Computed values

## NbSe3 in P21/m
vdW-DF3-opt2, Reuss's bound, as under hydrostatic pressure results
incompressibility: 44 GPa

## tetragonal γ-AlLiO₂
PBE0 results
θD: 700 K
measured: AlLiO2 (phase not stated): Debye temperature 676 K (calorimetric, low-temperature heat capacity)

## orthorhombic CrAg₂O₄, structure relaxed at the r²SCAN level
CAM-B3LYP results
computed lowest direct bandgap: 5.51 eV

## Mn3O4 in I41/amd
PBE0 results
Mn spin moment: 4.05 Bohr magnetons
measured: ordered moment 3.25 μB (hausmannite, for Mn, 4.7 K, octahedral B' site)

## cubic SnCs₂Br₆
MS2 results
a-axis length: 11.036 Å
measured: a = 10.826 Å (cubic vacancy-ordered perovskite, powder XRD)

## rock-salt NaF
SCAN results
ΔEf: -3.0 eV/atom
measured: formation enthalpy -573.6 kJ/mol (villiaumite, 298 K)

## greenockite (CdS)
r2SCAN results
aggregate shear modulus: 17.0 GPa
effective isotropic Young modulus Y: 46.6 GPa
polycrystalline Poisson's ratio ν: 0.371
elastic stiffness coefficient c11: 84.5 GPa
elastic stiffness coefficient c12: 52.0 GPa
elastic stiffness coefficient c13: 44.4 GPa
measured: shear modulus 15 GPa, Young's modulus 42 GPa (hexagonal, polycrystal, 293 K), Poisson's ratio 0.38, C11 90.7 GPa, C12 53.21 GPa (hexagonal, single crystal, 298 K), C13 45.67 GPa (wurtzite, single crystal, 300 K, adiabatic)

## HgYCsSe₃ in Cmcm, #63
revPBE results
a-axis length: 4.354 Å
lattice constant b: 16.836 Å
c lattice constant: 11.302 Å
measured: a = 4.223, b = 15.839, c = 10.997 Å (153 K, diffraction, on the paper's own axes)

## InGdBa₂Te₅ in Cmc2₁, #36
PBE results
Gd spin moment: 6.91 Bohr magnetons

## sphalerite (ZnS), structure relaxed at the r²SCAN level
r²SCAN with independent particles and G0W0's gap results
high-frequency dielectric constant: 5.03
measured: electronic permittivity 5.14 (zincblende)

## Dy₂O₃ in Ia3̄, #206, structure relaxed at the r²SCAN level
r²SCAN0 results
remark: 4f levels left out
computed lowest direct bandgap: 6.54 eV
measured: band gap 4.9 eV (optical edge)

## GaY in Cmcm, #63
LAK results
a-axis length: 4.372 Å
lattice constant b: 10.999 Å
c lattice constant: 4.129 Å
measured: a = 4.302, b = 10.86, c = 4.073 Å (on the paper's own axes)

## matlockite-type PbBrF
vdW-DF3-opt2 results
elastic stiffness coefficient c33: 48.9 GPa
elastic stiffness coefficient c44: 20.7 GPa
elastic stiffness coefficient c66: 30.6 GPa

## β-MnS
revPBE+D3 results
remark: D3 may have made this false
mean atomic volume: 19 A^3/atom
measured: volume 21.95 Å³/atom (diffraction)

## Ba2V4Te3O18 in C2/c
RPBE results
remark: it relaxed far from the starting structure
mean atomic volume: 18 A^3/atom
measured: volume 15.09 Å³/atom (293 K, diffraction)

## L12 Pt₃Cr
revPBE results
a-axis length: 3.933 Å
measured: a = 3.874 Å (quoted Cr-Cr distance along the cube edge)